Simulation summary

Task: estimate the revPBE result for indium suboxide (Pn3̄m).
Answer: DOS within ~0.2 eV of EF 0.486 states/eV per atom

Task: estimate the PBE result for Al2PAs (R3m) (-1% biaxial strain in the (0001) plane).
Answer: lattice parameter along the a axis 3.933 Å, length of lattice vector c 39.12 Å, density ρ 3.039 g/cm³, mean nearest-neighbor separation 2.407 Å, distance from phosphorus to the closest atom in its first coordination shell 2.384 Å and distance from phosphorus to the furthest atom in its first coordination sphere 2.399 Å

Q: What does r²SCAN+D3(BJ) give for Ga₂TeSe (P3m1) (at 4 GPa)?
A: The mean atomic volume is 24.7 Å3/atom.

Task: estimate the PBEsol result for wurtzite GaN (P63mc) (remark: without LO-TO splitting).
Answer: highest optical phonon frequency at Γ 677 cm-1
As measured, it has a highest zone-centre phonon of 692 cm⁻¹ (300 K, inelastic x-ray scattering).

Task: estimate the PBEsol result for AgLi₂HF₂ (P3̄m1) ((0001) in-plane biaxial strain of +1.5%) (remark: doubtful).
Answer: DOS within ~0.2 eV of EF 0.070 states/eV per atom

Q: What does PBEsol give for V₄NbSi₃ (I4/mcm)?
A: The mean atomic volume is 13.4 Å3/atom.

Q: What does PBE+D3(BJ) give for Al₃Ga₂P₃As₂ (R3m)?
A: The computed lowest direct band-gap energy E_dir is 1.187 eV.

Task: estimate the PBE result for NbTiO₄ (P4̄m2).
Answer: lattice parameter along the a axis 3.481 Å, length of lattice vector c 5.228 Å, density ρ 5.367 g/cm³, mean nearest-neighbor separation 1.964 Å, distance from oxygen to the closest atom in its first coordination shell 1.961 Å and distance from oxygen to the furthest atom in its first coordination sphere 1.968 Å

Task: estimate the r2SCAN result for SnGe₅ (Imm2).
Answer: DOS within ~0.2 eV of EF 0.009 states/eV per atom

Task: estimate the PBE0 result for orthorhombic barium titanate.
Answer: computed lowest direct band-gap energy E_dir 4.714 eV
As measured, BaTiO3 (tetragonal, P4mm) has a smallest direct gap of 3.05 eV (single crystal, 298 K, from k^2 extrapolation, optical absorption edge).

Q: What does LAK give for silicon carbide (P6₃/mmc) (remark: doubtful: it includes the strain energy of another functional's geometry)?
A: The ΔHf is 0.61 eV per atom.
In the lab, SiC (phase not stated) shows a formation enthalpy of -65.3 kJ/mol (298 K, marked uncertain).

Task: estimate the PET-OMAD-S (machine-learned potential) result for CdNiO₄ (Imma) (at 9 GPa).
Answer: mean atomic volume 11.9 Å3/atom

Q: What does PBE give for a sheet of GeBi₂Te₄ (+3% equibiaxial in-plane strain) (remark: doubtful)?
A: The IP is 4.75 eV.

Q: What does PBEsol give for ZnMn (Pm3̄m) (+2% equibiaxial strain in (110), other strain components zero) (remark: doubtful)?
A: The spin polarization near the Fermi level is -21.78 %.

Task: estimate the PBE result for Al₂GaInO₆ (Cm).
Answer: distance from oxygen to the closest atom in its first coordination shell 1.748 Å and distance from oxygen to the furthest atom in its first coordination sphere 1.969 Å

Q: What does PBE give for zinc metatitanate (Pna2₁) ((001) in-plane biaxial strain of +3%)?
A: The lattice parameter along the a axis is 5.507 Å, the cell parameter along the b axis is 5.240 Å, the length of lattice vector c is 7.495 Å, the density ρ is 4.951 g/cm³, the mean nearest-neighbor separation is 1.904 Å and the strain component in the direction normal to (001) is -2.322 %.
Experimentally, unstrained ZnTiO3 (R-3) has a density of 5.12 g/cm³ (298 K).

Task: estimate the PBEsol result for lithium niobate (P2₁/c) (uniaxial strain ∥ [010]: +3%).
Answer: mean atomic volume 12.0 Å3/atom
Experiment gives unstrained LiNbO3 (R3c) a volume of 10.63 Å³/atom (293 K, diffraction).

Q: What does PBEsol give for SrAl2Ag (P4/mmm) (remark: doubtful)?
A: The mean magnitude of the group velocity on the Fermi surface is 7.449 10⁵ m/s.

Task: estimate the PBE result for MgO (Fm-3m) (-1.2% biaxial strain in the (111) plane).
Answer: lowest optical phonon frequency at Γ (imaginary shown as negative) 390.5 cm-1, orientationally averaged electronic relative permittivity εr,∞ 3.138, mean long-wavelength refractive index 1.772 and double refraction (ne − no) 0.009
When unstrained MgO (Fm-3m) is measured, the electronic permittivity is 3.01 and the refractive index is 1.735 (at 589 nm).

Task: estimate the r2SCAN result for GeSi₃ (P3m1) (remark: without LO-TO splitting).
Answer: highest optical phonon frequency at Γ 498 cm-1
When Si0.75Ge0.25 (diamond-type random alloy, Fd-3m) is measured, the highest zone-centre phonon is 502 cm⁻¹ (film, 300 K, Raman scattering).

Task: estimate the rev-vdW-DF2 result for WTaO₄ (P6̄m2).
Answer: density ρ 9.883 g/cm³, mean nearest-neighbor separation 2.066 Å, lattice parameter along the a axis 2.900 Å, length of lattice vector c 9.889 Å and O-site bond length averaged over the 3 nearest neighbours 2.066 Å

Q: What does mBJ give for bismuth ferrite (P4mm) (+1.6% equibiaxial strain in (001), other strain components zero)?
A: The magnetic moment is 0.00 μ_B/atom.
Experimentally, BiFeO3 (perovskite) has a saturation moment per atom of 0.01 μB (in a saturating field, 5 K, weak ferromagnetism of canted antiferromagnet, epitaxial film, SQUID magnetometry).

Task: estimate the PET-MAD-S 1.6+D3(BJ) (machine-learned potential) result for Mo₄S₆SeTe (Pm) (remark: without LO-TO splitting).
Answer: highest optical phonon frequency at Γ 434 cm-1

Q: What does r2SCAN give for Nb₂TaN₃ (Immm) (at 4 GPa)?
A: The distance from tantalum to the furthest atom in its first coordination sphere is 2.193 Å and the volumetric strain is -1.237 %.

Task: estimate the r2SCAN result for W₂ZnMgO₆ (R3).
Answer: mean atomic volume 10.6 Å3/atom

Q: What does SevenNet-l3i5 (machine-learned potential) give for Cd2SeTe (R3m) (+3% biaxial strain in the (0001) plane)?
A: The mean atomic volume is 34.3 Å3/atom.

Q: What does r2SCAN give for ScBN2 (Cm)?
A: The computed bandgap energy is 0.91 eV.

Task: estimate the PBEsol result for a sheet of InGaSe2 (+1.6% uniaxial strain along a shortest lattice vector).
Answer: computed lowest direct band-gap energy E_dir 1.347 eV

Q: What does HSEsol give for AlB2N3 (Amm2)?
A: The computed lowest direct band-gap energy E_dir is 3.752 eV.

Q: What does LDA give for AgMgP (P6̄2m)?
A: The bulk modulus is 97 GPa.

Task: estimate the PET-OMat-S (machine-learned potential) result for Hg₃SeTe₂ (Imm2).
Answer: Voigt–Reuss–Hill shear modulus 14.58 GPa, Young's modulus (Voigt–Reuss–Hill average) 38.65 GPa, Hill-averaged Poisson ratio 0.326, aggregate compressional wave velocity VP 2.753 km s⁻¹, isotropic aggregate VS 1.400 km s⁻¹ and Debye temperature from elastic constants 143.0 K

Task: estimate the HSE06 result for a sheet of Ga₄Te₂SeS (remark: doubtful: differences from other cells or methods may come from unequal k-meshes, smearings or other settings).
Answer: IP 5.93 eV